Calculated properties

Compound & Symmetry & System & Theory & Remark & Formation energy from the elements [eV per atom] & lab value \\
\hline
GaCuHf & No. 189 & - & PBEsol & - & -0.43 & - \\
AlGaCo2Ir2Hf2 & No. 115 & - & PBEsol & - & -0.73 & - \\
In2SnO & P63/mmc & - & optPBE-vdW & - & -0.54 & - \\
MnFe3Co2 & Pm & - & RPA@PBEsol & doubtful: it includes the strain energy of another functional's geometry & 0.01 & - \\
AgIn2Au6 & No. 12 & - & LDA & doubtful: it includes the strain energy of another functional's geometry & -0.09 & - \\
Gd3ZnO & No. 166 & - & SevenNet-0 (machine-learned potential) & - & -1.30 & - \\
NbS & No. 109 & - & PBEsol & - & -1.10 & - \\
InLuH4F2 & No. 139 & - & SevenNet-l3i5 (machine-learned potential) & - & -1.12 & - \\
Al3Rh4Mg & No. 65 & - & rSCAN & doubtful: it includes the strain energy of another functional's geometry & -1.07 & - \\
Y3Sc4Te & No. 65 & - & r²SCAN & - & 0.10 & - \\
ScSrS2 & No. 74 & P-1-type ordering & PET-OMat-S (machine-learned potential) & - & -1.87 & - \\
LiHoO2 & R-3m & - & SevenNet-0 (machine-learned potential) & - & -2.90 & - \\
GeS2 & No. 227 & - & r²SCAN & - & -0.25 & GeS2 (P21/c): formation enthalpy = -125 kJ/mol (at 298 K, by fluorine bomb calorimetry) \\
RuMo & No. 166 & - & r²SCAN & - & 0.15 & - \\
Ru4W4Ta & No. 139 & - & LDA & - & 0.13 & - \\
CoFe4Si2 & No. 166 & - & r²SCAN & doubtful: it includes the strain energy of another functional's geometry & -0.23 & - \\
Ba3Bi4O9 & R32 & - & MACE-MPA-0 (machine-learned potential) & - & -1.91 & - \\
ZnAgZr6 & No. 200 & - & PBEsol & - & -0.11 & - \\
Au3AgBi2In2 & Fmmm & - & HSE06 & doubtful: it includes the strain energy of another functional's geometry & 0.03 & - \\
Cd6S4SeTe & No. 8 & - & r²SCAN & - & -0.75 & - \\
Co4RuAl3 & P4mm & - & PET-OMat-S (machine-learned potential) & - & -0.25 & - \\
CuLaBaS2Te & No. 63 & - & PBEsol & - & -1.58 & - \\
Al2CdB6 & No. 191 & - & LDA & - & 0.22 & - \\
Cu3KRb2As2 & No. 166 & - & vdW-DF3-opt2 & - & -0.28 & - \\
VNi5As & P4/mmm & - & PBEsol & - & -0.20 & - \\
Pb2Te3 & No. 15 & - & BLYP & doubtful: it includes the strain energy of another functional's geometry & -0.20 & - \\
Sn2TiS6 & No. 148 & - & r2SCAN+D3(BJ) & - & -0.85 & - \\
TlSbP2S6 & No. 4 & - & PBEsol & - & -0.33 & - \\
BiSnAg & No. 215 & - & TM & doubtful: it includes the strain energy of another functional's geometry & 0.06 & - \\
Co3Ru & No. 187 & - & r²SCAN & doubtful & 0.14 & - \\
Fe2V2O7 & C2/c & - & HSE06 & - & -2.19 & - \\
MgRu4Ga3 & R-3m & - & r²SCAN & doubtful & -0.24 & - \\